Calculated properties

Li4SrSe2I2 [P4/mmm, #123], uniaxially strained by +1% along [110] | RPBE | volume 30.9 Å³ per atom
TiSi6C7 [R3m], +1.5% biaxial strain in the (0001) plane | MACE-MPA-0 (machine-learned potential) | strain energy E_s 7.445 meV/atom | average of the two in-plane principal stresses (tension taken as positive) 7.114 GPa
W2S3Te [Pmn2_1, #31] | vdW-DF2 | m_e* 0.58 m₀
CsO3Cl [R3m, #160], +0.75% (11-20) biaxial strain | DFT (PBE) | strain energy E_s -0.047 meV/atom | average of the two in-plane principal stresses (tension taken as positive) 0.144 GPa
wurtzite aluminum antimonide [P6_3mc, #186], +1% (11-20) biaxial strain | DFT (PBEsol) (remark: doubtful) | mean high-frequency relative permittivity 11.84 | long-wavelength index of refraction (isotropic average) 3.441; vs measured: unstrained AlSb (F-43m): electronic permittivity = 10.2 (optical dielectric constant), refractive index = 3.2 (298 K)
NbMoRuCo [Pmmm, #47], ε_biax = +1% in the (100) plane, all other strains zero | DFT (PBE) | theoretical bandgap energy 0.00 eV
MoSeTe, nanosheet, in-plane ε_xx = ε_yy = +1.5% | AM05 (remark: doubtful) | EA 4.79 eV
Ge7Si5 [R3, #146] | HSE06@PBE | theoretical min. direct gap 0.924 eV
demicheleite-(Cl) (bismuth sulfide chloride) | PBE0@PBE | theoretical bandgap energy 3.17 eV; vs measured: band gap = 1.9 eV (powder)
GeSi3 [Imm2, #44] | r2SCAN meta-GGA (remark: without LO-TO splitting) | maximum zone-center phonon frequency (no LO-TO splitting) 499 1/cm; vs measured: Si0.75Ge0.25 (diamond-type random alloy, Fd-3m): highest zone-centre phonon = 502 cm⁻¹ (film, 300 K, Raman scattering)
FeNiO2 [C2/m, #12] | DFT (PBE) | largest local spin magnetic moment μ_spin 3.186 μ_B
antimony(III) telluride [R-3m, #166], -1.5% (0001) biaxial strain | PBE+D3(BJ) | frequency of the lowest Γ-point optical mode (negative values denote imaginary frequencies) 51.68 1/cm
ScInAl2O6 [R3, #146], uniaxial [0001] strain of -4.5%, laterally clamped | WC | harmonic mean of the directional hole effective masses 0.894 m₀
CuBiTe2 [R3m, #160] | DFT (PBEsol) | DOS within ~0.2 eV of E_F 0.386 states/eV per atom | avg. Fermi velocity v_F 4.191 10⁵ m/s
Ga2PSb [P3m1, #156], with the lattice vectors of In2PSb | DFT-LDA | DOS within ~0.2 eV of E_F 0.099 states/eV per atom
Ti5Cr2N7 [C2/m, #12], ordered, space group C2/m, 38% unlike pairs | SevenNet-0 (machine-learned potential) | frequency of the lowest Γ-point optical mode (negative values denote imaginary frequencies) 82.29 1/cm